DFT results

In the lab, LiTaO3 (R3c) shows a band gap of 4.8 eV. According to PBEsol+U, ferroelectric LiTaO3 (space group R3c) has a theoretical widest DOS gap near the Fermi level E_F of 3.813 eV and a theoretical highest occupied to lowest unoccupied eigenvalue gap of 3.813 eV.
At the LDA level, Zn₄STe₃ (space group Amm2, orthorhombic) shows a theoretical widest DOS gap near the Fermi level E_F of 0.352 eV and a theoretical highest occupied to lowest unoccupied eigenvalue gap of 0.352 eV.
When LaSF (P4/nmm) is measured, the band gap is 2.8 eV (optical absorption edge). According to DD-r2SCANH, PbFCl-type lanthanum fluoride sulfide has a theoretical widest DOS gap near the Fermi level E_F of 3.030 eV and a theoretical highest occupied to lowest unoccupied eigenvalue gap of 3.030 eV.
According to HSE06, Pb4Sn3S2Te5 (space group P1) has a theoretical widest DOS gap near the Fermi level E_F of 0.485 eV and a theoretical highest occupied to lowest unoccupied eigenvalue gap of 0.485 eV.
At the N12-SX level, a neutral Zr antisite on the S site (Zr_S) (site 1 of 2) in ZrS₂I₂ (space group C2/m, monoclinic) (30 atoms/cell) shows a theoretical widest DOS gap near the Fermi level E_F of 0.906 eV, a theoretical highest occupied to lowest unoccupied eigenvalue gap of 0.759 eV, a total magnetic moment per cell of 2 Bohr magnetons and a maximum local spin moment of 0.968 Bohr magnetons.
At the HSE06 level, Si on the Ga site (Si_Ga) in LiCuGa₂Se₄ (space group I-42m, tetragonal) (substituted fraction x = 1/10) shows a theoretical widest DOS gap near the Fermi level E_F of 1.424 eV and a theoretical highest occupied to lowest unoccupied eigenvalue gap of 0.000 eV.
According to HSE06, a neutral Cs vacancy in Cs2Hg3I8 (space group Cm) (26-atom cell) has a theoretical widest DOS gap near the Fermi level E_F of 2.624 eV and a theoretical highest occupied to lowest unoccupied eigenvalue gap of 0.000 eV.
According to HSE06, MgCdZnSe₃ (space group Imm2, orthorhombic) has a theoretical widest DOS gap near the Fermi level E_F of 2.428 eV and a theoretical highest occupied to lowest unoccupied eigenvalue gap of 2.428 eV.
As measured, undoped TeO2 (α, P41212) has an optical gap of 3.75 eV. At the LDA level, Ga on the Te site (Ga_Te) in α-tellurium dioxide (substituted fraction x = 1/8) shows a theoretical widest DOS gap near the Fermi level E_F of 2.715 eV and a theoretical highest occupied to lowest unoccupied eigenvalue gap of 0.000 eV.
According to HSE06, MgAuF₅ (space group P-1, triclinic) (remark: doubtful) has a theoretical widest DOS gap near the Fermi level E_F of 4.380 eV.
According to HSE06, Ca₈N₄Se (space group I-4m2, tetragonal) has a theoretical widest DOS gap near the Fermi level E_F of 1.305 eV and a theoretical highest occupied to lowest unoccupied eigenvalue gap of 1.305 eV.
According to LDA, Ti on the Sn site (Ti_Sn) in stannite silver zinc tin sulfide (substituted fraction x = 1/4) has a theoretical widest DOS gap near the Fermi level E_F of 0.488 eV and a theoretical highest occupied to lowest unoccupied eigenvalue gap of 0.488 eV.
Experiment gives Sr3SiO (Pnma) an optical gap of 0.84 eV (from a Tauc plot for a direct gap, at room temperature, by diffuse reflectance, on a pressed powder). According to HSE06, orthorhombic inverse perovskite Sr₃SiO has a theoretical widest DOS gap near the Fermi level E_F of 0.805 eV and a theoretical highest occupied to lowest unoccupied eigenvalue gap of 0.805 eV.
According to HSEsol, Ge on the Si site (Ge_Si) in Zn₂SnSiP₄ (space group I-4, tetragonal) (substituted fraction x = 1/5) has a theoretical widest DOS gap near the Fermi level E_F of 1.887 eV and a theoretical highest occupied to lowest unoccupied eigenvalue gap of 1.887 eV.
Measurements on undoped HfSe2 (P-3m1) find a band gap of 1.13 eV. According to GW (G0W0@r2SCAN), Ni on the Hf site (Ni_Hf) in 1T-hafnium diselenide (space group P-3m1, trigonal) (substituted fraction x = 1/18) has a theoretical widest DOS gap near the Fermi level E_F of 1.011 eV and a theoretical highest occupied to lowest unoccupied eigenvalue gap of 1.011 eV.
At the HSE06 level, a neutral Se-on-W antisite in WMoSe3Te (space group P-6m2) (48-atom cell) shows a theoretical widest DOS gap near the Fermi level E_F of 0.347 eV and a theoretical highest occupied to lowest unoccupied eigenvalue gap of 0.317 eV.
When LiSrBO3 (P21/c) is measured, the optical gap is 5.81 eV (powder, sol-gel phosphor host, Gd-doped samples studied, diffuse reflectance). According to HSE06, Ge on the B site (Ge_B) in LiSrBO₃ (space group P2₁/c, monoclinic) (substituted fraction x = 1/4) has a theoretical widest DOS gap near the Fermi level E_F of 2.573 eV, a theoretical highest occupied to lowest unoccupied eigenvalue gap of 2.071 eV, a total magnetic moment per cell of 1 Bohr magnetons and a maximum local spin moment of 0.133 Bohr magnetons.
According to HSE06, Cu₂HgBr₃I (space group P1, triclinic) has a theoretical widest DOS gap near the Fermi level E_F of 1.748 eV and a theoretical highest occupied to lowest unoccupied eigenvalue gap of 1.748 eV.
According to HSE06, a neutral missing Ge atom (v_Ge) in YScGe₂O₇ (space group C2, monoclinic) (33 atoms/cell) has a theoretical widest DOS gap near the Fermi level E_F of 2.461 eV, a theoretical highest occupied to lowest unoccupied eigenvalue gap of 2.461 eV, a total magnetic moment per cell of 4 Bohr magnetons and a maximum local spin moment of 0.900 Bohr magnetons.
According to HSE06, Se on the Cl site (Se_Cl) (site 5 of 6) in Li₂AgMnCl₆ (space group P1, triclinic) (5.56% Se doping) (remark: doubtful) has a theoretical widest DOS gap near the Fermi level E_F of 1.697 eV, a theoretical highest occupied to lowest unoccupied eigenvalue gap of 0.700 eV, a total magnetic moment per cell of 11 Bohr magnetons and a maximum local spin moment of 4.140 Bohr magnetons.
At the r2SCAN0 level, HfSe (space group I41md) shows a theoretical widest DOS gap near the Fermi level E_F of 0.744 eV and a theoretical highest occupied to lowest unoccupied eigenvalue gap of 0.744 eV.
According to HSE06, a neutral interstitial Li atom (Liᵢ) in NaLa₂IrO₆ (space group P2₁/c, monoclinic) (40 atoms/cell) has a theoretical widest DOS gap near the Fermi level E_F of 1.619 eV, a theoretical highest occupied to lowest unoccupied eigenvalue gap of 0.574 eV, a total magnetic moment per cell of 7 Bohr magnetons and a maximum local spin moment of 1.040 Bohr magnetons.
At the DD-r2SCANH level, La₄Cu₄O₄SSe₃ (space group P4mm, tetragonal) shows a theoretical widest DOS gap near the Fermi level E_F of 2.871 eV and a theoretical highest occupied to lowest unoccupied eigenvalue gap of 2.871 eV.
As measured, undoped SiO2 (P42/mnm) has an optical gap of 8.75 eV (single crystal, 290 K, optical absorption threshold). At the HSE06 level, Re substituting for Si in stishovite (SiO2) (space group P42/mnm) (1 in 16) shows a theoretical widest DOS gap near the Fermi level E_F of 2.466 eV, a theoretical highest occupied to lowest unoccupied eigenvalue gap of 1.920 eV, a total magnetic moment per cell of 1 Bohr magnetons and a maximum local spin moment of 0.542 Bohr magnetons.
At the HSE06 level, Se on the S site (Se_S) (site 3 of 3) in AgHg₂BS₄ (space group Pmn2₁, orthorhombic) (substituted fraction x = 1/16) shows a theoretical widest DOS gap near the Fermi level E_F of 1.577 eV and a theoretical highest occupied to lowest unoccupied eigenvalue gap of 1.577 eV.
According to revPBE0, Se on the I site (Se_I) in Cs₂ScTlI₆ (space group R-3, rhombohedral) (substituted fraction x = 1/18) (remark: doubtful) has a theoretical widest DOS gap near the Fermi level E_F of 1.975 eV.
At the r2SCAN+D3(BJ) level, BWO (space group P4₂/mnm, tetragonal) shows a theoretical widest DOS gap near the Fermi level E_F of 1.737 eV and a theoretical highest occupied to lowest unoccupied eigenvalue gap of 1.737 eV.
At the DD-r2SCANH level, a neutral La antisite on the Fe site (La_Fe) in La₂FeAlO₆ (space group R-3, rhombohedral) (40 atoms/cell) (remark: not the ground state) shows a theoretical widest DOS gap near the Fermi level E_F of 3.821 eV, a theoretical highest occupied to lowest unoccupied eigenvalue gap of 3.821 eV, a total magnetic moment per cell of 15 Bohr magnetons and a maximum local spin moment of 4.157 Bohr magnetons.
At the r2SCAN level, Ga₇P₆As (space group Cm, monoclinic) shows a theoretical widest DOS gap near the Fermi level E_F of 1.761 eV and a theoretical highest occupied to lowest unoccupied eigenvalue gap of 1.761 eV.
At the AK13 level, a neutral missing Pb atom (v_Pb) (next to 6 Se) in Pb₃Se₂Te (space group P-3m1, trigonal) (24 atoms/cell) shows a theoretical widest DOS gap near the Fermi level E_F of 1.558 eV and a theoretical highest occupied to lowest unoccupied eigenvalue gap of 0.000 eV.
According to HSE06, Cr on the Al site (Cr_Al) in tialite (aluminium titanate) (25% Cr doping) has a theoretical widest DOS gap near the Fermi level E_F of 3.055 eV, a theoretical highest occupied to lowest unoccupied eigenvalue gap of 3.055 eV, a total magnetic moment per cell of 3 Bohr magnetons and a maximum local spin moment of 2.519 Bohr magnetons.
According to HSE06, O substituting for F (site 3 of 5) in HPb2PF10 (space group P-1) (10% O) has a theoretical widest DOS gap near the Fermi level E_F of 3.596 eV and a theoretical highest occupied to lowest unoccupied eigenvalue gap of 0.000 eV.